First-principles data

[HSE06@PBE] ordered W0.5Mo0.5Se2 (space group C2/m, #12): calculated smallest direct gap = 1.660 eV; vs lab value: W0.5Mo0.5Se2 (alloy, P63/mmc): smallest direct gap = 1.6 eV (80 K, reflectance)
[HSE06@PBE] GeBi2Sb2Te7 (space group P-3m1, #164), -2.4% isotropic strain within the (0001) plane: calculated smallest direct gap = 0.577 eV
[GW (G₀W₀@PBE)] ordered Mg0.5Zn0.5O (space group P3m1, #156), -1% isotropic strain within the (0001) plane: calculated smallest direct gap = 3.438 eV; vs lab value: Mg0.5Zn0.5O (alloy, P63mc): band gap = 4.5 eV (film)
[WC] InGaAl2P4 (space group P-42m): calculated smallest direct gap = 1.474 eV
[GFN1-xTB (tight binding)] TiO2 (space group P6222), -4.5% biaxial strain in the (11-20) plane: calculated smallest direct gap = 3.260 eV; vs lab value: unstrained TiO2 (anatase, I41/amd): smallest direct gap = 3.5 eV
[SCAN] Ca2Ge (space group Pnma): calculated smallest direct gap = 0.527 eV
[PBE+D3(BJ)] MoSTe (space group R3m, #160): calculated smallest direct gap = 1.269 eV
[GW (G₀W₀@PBE)] ordered CuIn0.5Al0.5O2 (space group P-3m1, #164): calculated smallest direct gap = 2.629 eV
[HSE06@PBE] ZrGeO4 (zirconium germanate) (space group Cmmm, #65), +3% strain along [100], no Poisson relaxation: calculated smallest direct gap = 3.019 eV
[HSE06@PBE] AlB7P8 (space group Pmm2, #25): calculated smallest direct gap = 1.168 eV
[B3LYP] ordered Hf0.5Ti0.5O2 (space group C2, #5), +1% isotropic strain within the (001) plane: calculated smallest direct gap = 4.764 eV
[r²SCAN0] Li3LaBi2 (space group P-3m1, #164): calculated smallest direct gap = 1.866 eV
[GW (G₀W₀@PBE)] Sn3S5Se (space group P3m1, #156): calculated smallest direct gap = 1.909 eV
[r²SCANh] Pb2TiSnO6 (space group P4/mmm): calculated smallest direct gap = 2.918 eV
[PBE+D3(BJ)] B4SbP3 (space group P-43m, #215), +1% isotropic strain within the (110) plane: calculated smallest direct gap = 0.880 eV
[r²SCAN] alpha-Mg3Bi2 (space group P-3m1): calculated smallest direct gap = 0.416 eV